First-principles data

compound  space group  case  theory  remark  result  experiment
K2CoTe2  Ibam  FM  optB88-vdW  -  density of states within about 0.4 eV of the Fermi level 0.835 states/eV per atom; spin polarisation near the Fermi level -48.05 %; largest spin moment on one atom 1.941 μB  -
Ce2CN2O2  P-3m1  on the lattice of Sm2CN2O2  DFT-PBEsol  -  mean distance to the nearest neighbour 1.829 Å; mean distance from the Ce site to its 7 nearest neighbours 2.415 Å  -
Pt3Mg  I4/mmm  -  MACE-MPA-0 (machine-learned potential)  -  volume 15.6 Å³ per atom  Pt3Mg (P4/mmm): volume = 14.00 Å³/atom (diffraction)
CdSbO2F  P21/m  -  DFT (LDA)  -  calculated smallest direct gap 1.987 eV  -
Sc3AlN4  P2/m  +1.5% biaxial strain in the (100) plane  DFT-PBEsol  doubtful: the gap is so narrow that the bands may be crossed or inverted  calculated band gap 0.10 eV  -
PdAuAg2Sn6  P2  -  optB86b-vdW  doubtful: it includes the strain energy of another functional's geometry  energy of formation -0.08 eV per atom  -
Mn2FeSi  I4/mmm  -  DFT (LDA)  -  orbital moment of the most magnetic element 0.004 μB; Poisson's ratio (Hill average) 0.287; longitudinal speed of sound in a polycrystal 7.585 km/s; transverse speed of sound in a polycrystal 4.146 km/s; elastic Debye temperature 632.6 K  -
α-SnSe  Pnma  -  OFR2  -  hole mass (harmonic mean over directions) 0.318 m_e  hole mass = 0.15 m_e (orthorhombic, distorted NaCl)
Al2NbVO8  Pmma  (001)-plane biaxial strain: +2.4%  DFT-PBEsol  doubtful  mean electron mass 4.03 electron masses  -
Ni2Cu2InSn  P-6m2  -  DFT-r2SCAN  -  energy of formation -0.03 eV per atom  -
Pt2Zn4GaSi  P-62m  -  DFT-r2SCAN  -  density 10.15 g/cm³; mean distance to the nearest neighbour 2.509 Å; lattice constant a 7.270 Å; lattice constant c 8.033 Å  -
Cs2InBiI6  R-3  -  MACE-MPA-0 (machine-learned potential)  -  volume 52.0 Å³ per atom  -
BaRu2Ga5  Immm  -  DFT-r2SCAN  -  volume 21.0 Å³ per atom  -
Mn3Si  Fm-3m  -1% uniaxial strain along [111]  MACE-MPA-0 (machine-learned potential)  -  volume 10.8 Å³ per atom  unstrained Mn3Si (Fm-3m): volume = 11.67 Å³/atom (diffraction)
KGeO2H  Cmcm  -  vdW-DF-cx  -  calculated band gap 2.08 eV  -
karrooite (MgTi2O5)  Cmcm  -0.8% biaxial strain in the (010) plane  DFT-PBEsol  -  hole mass (harmonic mean over directions) 1.016 m_e; energy relative to the unstrained cell 1.468 meV/atom; mean in-plane stress, positive in tension -2.343 GPa  -
Sr2ZrPt3Sb4  P-4m2  -  DFT-r2SCAN  -  energy of formation -0.88 eV per atom  -
Rh2MnIn  P4/mmm  -  DFT (LDA)  -  density of states within about 0.2 eV of the Fermi level 0.721 states/eV per atom; mean Fermi velocity 2.261 10⁵ m/s; spin polarisation near the Fermi level 69.84 %; largest spin moment on one atom 3.568 μB  -
Ti2N2Se  P63/mmc  -  DFT-PBEsol  without LO-TO splitting  top optical phonon 590 cm⁻¹  -
AgZnAsO4  I-4  -  DFT-r2SCAN  doubtful  hole mass (harmonic mean over directions) 2.178 m_e  -
In2Ga2BAs5  R3m  -  DFT-r2SCAN  -  density of states within about 0.2 eV of the Fermi level 0.030 states/eV per atom  -
WCo2Zn  P4/mmm  -  PBEsol+SOC  -  density of states within about 0.2 eV of the Fermi level 0.721 states/eV per atom  -
MnFeCoPt  I-4m2  -  DFT-PBEsol  not the ground state  elastic constant C12 194.1 GPa; elastic constant C13 176.7 GPa; elastic constant C33 418.9 GPa; elastic constant C44 165.3 GPa; largest spin moment on one atom 2.139 μB; Poisson's ratio (Hill average) 0.266  -
MnPtPdNi  P2/m  -  WC  -  net moment 1.27 μB per atom  -